Computed values

| crystal | symmetry | system | theory | remark | result | lab value |
|---|---|---|---|---|---|---|
| Ga2AlAg3S6 | No. 157 | - | r2SCAN | - | B0 80 GPa | - |
| Pd3Sb2S2 | No. 199 | neutral Sb_S center, 28-atom cell | r2SCAN | - | max. displacement of host atoms 0.158 Å | - |
| Ni2Pd4AgBi | P4/mmm | - | PBEsol | - | elastic constant C13 148.6 GPa; elastic constant C33 210.4 GPa; elastic constant C44 62.12 GPa; highest phonon frequency at q = 0 for the cell used in the calculation 215.0 1/cm; largest on-site spin moment 0.318 μ_B; E_mix (ref. Pd6AgBi and Ni6AgBi, both P4/mmm) 29.97 meV/atom | - |
| RbLiCrO4 | P63 | Pt substituting for Li, 1 in 6 | vdW-DF2 | doubtful: it includes the strain energy of another functional's geometry | substitution energy 5.35 eV | - |
| ReOF2 | No. 12 | isolated sheet, 1 layer | rVV10 | - | E_f -1.91 eV per atom | - |
| AgPdCaBa | No. 5 | - | PET-OMat-S (machine-learned potential) | - | B0 29 GPa | - |
| NiCl2 | P63mc | Sb substituting for Ni, 1 in 18 | HSE06 | - | computed widest gap in the density of states around EF 3.090 eV; net spin magnetisation per cell 33 μ_B; largest on-site spin moment 1.674 μ_B | undoped NiCl2 (R-3m): band gap = 4.7 eV (single crystal, 100 K, photoconductivity) |
| Mo2Ta | No. 123 | (110) surface plane, 4.5 Å film | HSE06 | - | density of states within about 0.2 eV of the Fermi energy 0.858 states/eV per atom | - |